Computed values

1. Ga2Al5P7 (space group R3m): DFT-PBEsol transverse wave speed c_T in a polycrystalline solid 4.085 km/s, θ_D^el 495.3 K
2. C5H13N3O3 (space group P-1), -2% biaxial strain in the (001) plane: r²SCAN+D3(BJ) theoretical bandgap energy 4.18 eV
3. Hf2TiS5Se (space group P3m1), on the lattice of Hf2SnS5Se: DFT (LDA) (remark: doubtful: the gap is so narrow that the bands may be crossed or inverted) theoretical direct gap E_g,dir 0.104 eV
4. HfCrN (space group P4/nmm): BEEF-vdW enthalpy of formation -1.07 eV/atom
5. PdAg (space group Pmmn): DFT-PBEsol bulk modulus 158 GPa
6. TaRuCuPt (space group Pmmm): WC+SOC D(E) averaged from about 0.2 eV below to about 0.2 eV above E_F 0.199 states/eV per atom, ⟨v_F⟩ 4.771 10⁵ m/s
7. C14H10 (space group P21), at 1 GPa: r²SCAN+D3(BJ) mean atomic volume 8.8 A^3/atom [measured: C14H10 (P21) at ambient pressure: volume 10.09 Å³/atom (diffraction)]
8. RbBiSTe (space group R3m): DFT (LDA) enthalpy of formation -0.81 eV/atom
9. TiMn2S6 (space group C2/m), at 1 GPa: DFT (LDA) D(E) averaged from about 0.2 eV below to about 0.2 eV above E_F 0.398 states/eV per atom, spin polarization near E_F -24.19 %, maximum atom-resolved spin moment 2.591 Bohr magnetons
10. Pd8Mn (space group I4/mmm): PBEsol+SOC total magnetic moment per atom 0.59 μB/atom
11. InB3N4 (space group Cm): MS1 enthalpy of formation -0.66 eV/atom
12. Co3CuInBi (space group P3m1): DFT-r2SCAN (remark: doubtful: it includes the strain energy of another functional's geometry) enthalpy of formation 0.43 eV/atom
13. A15 Mo3Pt: DFT-PBEsol D(E) averaged from about 0.2 eV below to about 0.2 eV above E_F 0.905 states/eV per atom
14. HfIr5Al4 (space group P4/mmm): mBEEF mean atomic volume 13.8 A^3/atom
15. TiW2Al6 (space group C222), at 3 GPa: DFT-PBEsol mean atomic volume 15.2 A^3/atom
16. TiSn2S6 (space group R-3): HSE06+D3(BJ) (remark: doubtful: it includes the strain energy of another functional's geometry) enthalpy of formation -0.83 eV/atom
17. BaIn (space group P-1): DFT-PBEsol D(E) averaged from about 0.4 eV below to about 0.4 eV above E_F 0.701 states/eV per atom
18. PdLi4 (space group Immm): DFT-HSE06 mean atomic volume 16.2 A^3/atom
19. Zr2NbRh2 (space group Immm), on the lattice of Zr2NbCo2: DFT-PBEsol D(E) averaged from about 0.2 eV below to about 0.2 eV above E_F 0.807 states/eV per atom, Hill shear modulus 52.56 GPa, Young's modulus (Voigt–Reuss–Hill average) 148.2 GPa, VRH Poisson's ratio 0.410, speed of sound (longitudinal, polycrystalline) 5.948 km/s, transverse wave speed c_T in a polycrystalline solid 2.325 km/s
20. TiPt8 (space group I4/mmm): DFT-r2SCAN D(E) averaged from about 0.2 eV below to about 0.2 eV above E_F 0.888 states/eV per atom
21. Sr2CaSn3O9 (space group Pm), on the lattice of Sr2CaTi3O9: DFT-r2SCAN theoretical bandgap energy 3.93 eV
22. Mn2InAl (space group P4/mmm): HSE03 D(E) averaged from about 0.2 eV below to about 0.2 eV above E_F 0.455 states/eV per atom, spin polarization near E_F -57.37 %
23. BiAlBr6 (space group R-3): DFT-r2SCAN mass density 5.023 g/cm3, average nearest-neighbor distance ⟨d_NN⟩ 2.563 angstrom, unit-cell edge length a 6.692 angstrom, c lattice constant 18.29 angstrom, mean first-shell distance ⟨R⟩ for the Br site 2.516 angstrom
24. Mo3VS8 (space group P-6m2), at 4.5 GPa: rev-vdW-DF2+SOC D(E) averaged from about 0.4 eV below to about 0.4 eV above E_F 0.202 states/eV per atom, maximum atom-resolved spin moment 0.403 Bohr magnetons, maximum magnitude of the site-projected orbital moment 0.004 Bohr magnetons